cubic AuBi₂ in Fm-3m | PBE (remark: doubtful) | density of electronic states g(E) within roughly 0.2 eV on either side of the Fermi level: 0.271 states/eV per atom
rhombohedral LaAlO3 in R-3c, Cd substituting for Al, 1 in 8 | SevenNet-0 (machine-learned potential) | substitutional energy: 7.56 eV
cubic InW in Pm-3m | PET-OMat-S (machine-learned potential) | cell volume per atom: 18.3 Å^3/atom
InGaS2 in P63mc, sheet, 3 layers | r2SCAN+D3(BJ) | hole effective mass (harmonic mean over directions): 4.556 m₀
2H-SnS2 in P-3m1, sheet, 4 layers | r2SCAN | electron affinity χ: 5.22 eV [expt.: SnS2 (P-3m1): electron affinity = 4.16 eV (single crystal, 300 K, slight surface contamination, possible band bending, XPS and IPES)]
cubic LiIn(110) slab in Pm-3m, 14.2 Å thick | r2SCAN (remark: doubtful) | work function: 3.50 eV
trigonal Pb₆SeTe₅ in P-3m1 | PBEsol | calculated widest band gap in the vicinity of the Fermi level: 0.557 eV | calculated energy separation between the highest filled and lowest empty states: 0.557 eV
hcp Li in P63/mmc, (0001) surface, 5.0 Å film | r2SCAN | work function: 3.43 eV [expt.: Li (phase not stated): work function = 2.9 eV (polycrystal, flagged as not well substantiated, field emission)]
α-Li₂O(110) slab, 8.2 Å thick | HSE06@PBE | calculated band-gap energy: 4.78 eV [expt.: bulk Li2O (Fm-3m): optical gap = 6.6 eV (optical absorption)]
hexagonal WRh₃ in P6₃/mmc | WC | density of electronic states g(E) within roughly 0.2 eV on either side of the Fermi level: 0.769 states/eV per atom
CaHBr in P4/nmm, sheet, 3 layers | r2SCAN+D3(BJ) | cleavage energy: 0.30 J/m²
IrNiGe2 in P21/m, (010) surface, 3.6 Å film | PBEsol | density of electronic states g(E) within roughly 0.2 eV on either side of the Fermi level: 0.662 states/eV per atom
orthorhombic NbVO₄ in Cmmm | r2SCAN | maximum site-projected spin moment: 1.775 μB
tetragonal Mg₂ZnO₃(001) slab in I4/mmm, 19.0 Å thick | r2SCAN (remark: doubtful: it includes the strain energy of another functional's geometry) | surface energy: 1.08 J/m²
cubic Si₄GeC₃ in P-43m | MACE-MPA-0 (machine-learned potential) | cell volume per atom: 12.8 Å^3/atom
tetragonal AgInS₂(110) slab, 8.2 Å thick | MACE-MPA-0+D3(BJ) (machine-learned potential) | surface energy: 0.56 J/m²
Ga2AlSb3 in Pm, neutral Al vacancy (site 2 of 2), 24-atom cell, from the pure elements | PET-MAD-S 1.6 (machine-learned potential) | formation enthalpy: 2.54 eV
α-Sr2CrO4 in I4/mmm, (001) surface, 18.8 Å film | PBEsol+U | work function: 3.38 eV
CrSiTe3 in R-3, sheet, 3 layers | r2SCAN+rVV10 | maximum site-projected spin moment: 3.199 μB
hexagonal MnMoN₂(11-20) slab in P6₃/mmc, 4.2 Å thick | r2SCAN (remark: doubtful) | work function: 4.27 eV
hexagonal ordered Si₀.₅Ge₀.₅ in P6₃/mmc, neutral Ge vacancy (V_Ge), supercell size: 32 atoms, chemical potential limit: Ge-rich | MACE-MPA-0 (machine-learned potential) | formation enthalpy: 2.58 eV
PdNi, (100) film, t_film ≈ 13 Å, surface ∥ parent {111}_cubic | PBEsol | magnetization M: 0.55 μ_B/atom
trigonal Cd₃S₂Se in P3m1 | HSE06@PBE | calculated widest band gap in the vicinity of the Fermi level: 1.591 eV | calculated energy separation between the highest filled and lowest empty states: 1.591 eV
monoclinic ordered Ga₀.₇₅Al₀.₂₅N in C2/m | SevenNet-l3i5 (machine-learned potential) | bulk modulus B: 222 GPa
CdO in F-43m | HSE03 | calculated band-gap energy: 0.78 eV [expt.: CdO (rock-salt, Fm-3m): band gap = 0.8 eV (298 K, indirect)]
C11b Cr2Al in I4/mmm, (110) surface, 6.2 Å film | SevenNet-l3i5 (machine-learned potential) | surface energy: 2.63 J/m²
orthorhombic PbBr₂ in Pnma, sheet, thickness 1 layer | LDA | electron effective mass m*: 0.31 m₀
monoclinic Al₂GaAs₃ in Cc | PBEsol | E_f: -0.39 eV/atom
tetragonal NiAg₃(110) slab in P4/mmm, 8.0 Å thick | PBE (remark: doubtful) | density of electronic states g(E) within roughly 0.2 eV on either side of the Fermi level: 0.635 states/eV per atom
rutile-type SiO₂(100) slab, 10.5 Å thick | PBEsol+D3(BJ) | IP: 8.60 eV [expt.: SiO2 (amorphous): ionisation energy = 9.4 eV]
trigonal ordered TiS₀.₅Se₁.₅ in P3m1 | r2SCAN+rVV10 | density of electronic states g(E) within roughly 0.4 eV on either side of the Fermi level: 0.236 states/eV per atom
M′-type NdTaO₄ | r2SCANh | maximum site-projected spin moment: 2.688 μB